Computed values

Q: What does DFT (r2SCAN) give for Ti2S in P-3m1?
A: The average volume per atom is 16.2 Å³ per atom.
Experiment gives Ti2S (Pnnm) a volume of 14.72 Å³/atom (diffraction).

Q: What does hybrid DFT (HSE06) give for NbTaMo4 in Cmm2, orthorhombic?
A: The average volume per atom is 16.1 Å³ per atom.

Q: What does PET-OMat-S (machine-learned potential) give for Ge4Sn in C2/m?
A: The average volume per atom is 26.3 Å³ per atom.

Task: estimate the r2SCAN+D4 result for Sr2SiF8 in C2/m, monoclinic (+3% uniaxial strain along [001]).
Answer: average volume per atom 14.2 Å³ per atom